First-principles data

Task: estimate the HSEsol result for KAu5S4 in I4/m.
Answer: calculated minimum direct energy gap 1.82 eV and mass density 7.05 g/cm³

Q: What does r2SCAN+rVV10, harmonic give for CsBaMg3P3 in P4/nmm (element: Ba)?
A: The frequency of the lowest-lying optic mode at the Brillouin-zone centre (r²SCAN, imaginary taken as negative) is 26 cm-1, the highest zone-centre mode frequency from r²SCAN, neglecting LO–TO splitting is 378 cm-1, the minimum r2SCAN phonon frequency at cell-doubling zone-boundary points (negative if imaginary) is 13 cm-1, the most negative vibrational frequency with the r2SCAN meta-GGA (0 if all frequencies are real) is 0 cm-1, the maximum phonon frequency (r2SCAN) is 379 cm-1 and the first moment of the normalized r2SCAN phonon density of states is 199 cm-1.

Q: What does DFT (r2SCAN) give for SrOs4Si4 in P42/nmc?
A: The formation energy from the elements is -0.3 eV per atom.

Q: What does DFT (r2SCAN) give for V4C2N in P4122 (no spin)?
A: The volume is 10 Å³/atom.

Task: estimate the r2SCAN+U result for AgCoF6Ni in P4_2/m.
Answer: highest magnetic moment on any atom 3.09 μ_B, μ_0M_s 0.00 T and energy advantage of parallel spin alignment over the best alternative arrangement -118 meV per magnetic atom

Task: estimate the DFT (r2SCAN) result for CoPd2Se4 in C2/m (remark: the magnetic order is undecided).
Answer: highest magnetic moment on any atom 1.07 μ_B, μ_0M_s 0.08 T, absolute DOS spin polarization at EF 11 % and energy advantage of parallel spin alignment over the best alternative arrangement 3 meV per magnetic atom

Task: estimate the hybrid DFT (HSE06) result for CoO4Te in I4_1md.
Answer: calculated bandgap energy 0.4 eV
Experimentally, CoO4Te (dirutile-type monoclinic, P21/c) has a band gap of 2.42 eV (optical absorption spectroscopy).

Task: estimate the DFT (r2SCAN) result for ReRhSi in Pnma.
Answer: volume 13 Å³/atom

Q: What does DFT (r2SCAN) give for AlBBaO4 in P6_3?
A: The magnetic moment is 0.0 μB/atom.

Task: estimate the hybrid DFT (HSE06) result for Nb(BO3)(TeO3) in P-1.
Answer: volume 15 Å³/atom

Task: estimate the r2SCAN+rVV10 result for K7TbTe2 in R-3m.
Answer: mass density 2.01 g/cm³ and DOS(EF) 0.592 per eV per atom

Q: What does DFT (r2SCAN) give for LuPaPt2 in Amm2?
A: The formation energy from the elements is -1.2 eV per atom.

Q: What does r2SCAN+U give for double perovskite CrO6OsSr2 in Fm-3m?
A: The magnetic moment is 0.0 μB/atom.
Experiment gives CrO6OsSr2 (R-3) a saturation moment per atom of 0.022 μB (polycrystal, 4.5 K, vibrating-sample magnetometry up to 35 T).

Task: estimate the DFT (r2SCAN) result for K2RuO4 in Pnma.
Answer: highest magnetic moment on any atom 0.79 μ_B, μ_0M_s 0.00 T and energy advantage of parallel spin alignment over the best alternative arrangement -5 meV per magnetic atom

Task: estimate the r2SCAN+rVV10 result for Se4TeTl2 in C2/m.
Answer: mass density 6.94 g/cm³, energy relative to competing phases 5 meV/atom and cohesive energy (E_coh) 2.80 eV per atom

Task: estimate the DFT-PBE result for GdGa2 in P6/mmm.
Answer: bulk modulus K 69 GPa